1. ordered In$_{0.375}$Ga$_{0.625}$P (space group Fmm2, orthorhombic), germanium incorporated on the gallium sublattice (Ge$_{\mathrm{Ga}}$) (site 1 of 4), on 1 of 10 sublattice sites: hybrid DFT (HSE06) theoretical largest energy gap near the Fermi level 1.496 eV, theoretical energy gap between occupied and unoccupied states 0.000 eV
2. (11$\bar{2}$0) Hf$_{3}$NbC$_{2}$Si$_{2}$ surface (space group P3m1, trigonal), 4.8 Å thick layer: TM electron work function 3.40 eV
3. ordered Ga$_{0.8}$Al$_{0.2}$As (space group I$\bar{4}$m2, tetragonal), germanium incorporated on the arsenic sublattice (Ge$_{\mathrm{As}}$) (site 1 of 3), on 1 of 15 sublattice sites: PET-OMat-S+D3(BJ) (machine-learned potential) ΔE$_{sub}$ 1.23 eV
4. Co$_{2}$FeSi (space group Pm$\bar{3}$m, cubic): MS-PBEl (remark: doubtful: it includes the strain energy of another functional's geometry) formation energy per atom -0.39 eV atom⁻¹; vs measured: Co2FeSi (Fm-3m): formation enthalpy -154 kJ/mol, or -0.398 eV/atom (powder, 298 K, high-temperature direct synthesis calorimetry)
5. CoI$_{3}$ (space group C2/m, monoclinic), two-dimensional structure, 2-layer stack: hybrid DFT (HSE06) EA 4.25 eV
6. WPt$_{12}$Cu$_{3}$ (space group P4/mmm, tetragonal): AM05 (remark: doubtful: it includes the strain energy of another functional's geometry) formation energy per atom -0.16 eV atom⁻¹
7. Pt$_{3}$Zn$_{2}$, film with its surfaces parallel to the (0001) planes, t$_{film}$ ≈ 11 Å, surface ∥ parent {111}_cubic: DFT (PBEsol) theoretical band gap E$_{g}$ 0.00 eV
8. Mg6InAl (space group P4/mmm), Cd substituting for Mg (next to 4 In and 8 Mg), 1 in 24: DFT (PBEsol) DOS within ~0.4 eV of E$_{F}$ 0.410 states/eV per atom
9. (100) ThCuPO surface (space group P4/nmm, tetragonal), 7.7 Å thick layer: HSEsol ionization energy 3.48 eV
10. ordered Ru$_{2}$PdNiSi$_{2.5}$Ge$_{1.5}$ (space group Cm, monoclinic): GAM DOS within ~0.4 eV of E$_{F}$ 0.358 states/eV per atom
11. TaNi2P2 (space group P-3m1), (10-11) surface, 13.8 Å film: DFT (r2SCAN) electron work function 4.54 eV
12. (11$\bar{2}$0) HgSnSe surface (space group P3m1, trigonal), 10.3 Å thick layer: DFT (r2SCAN) ionization energy 4.77 eV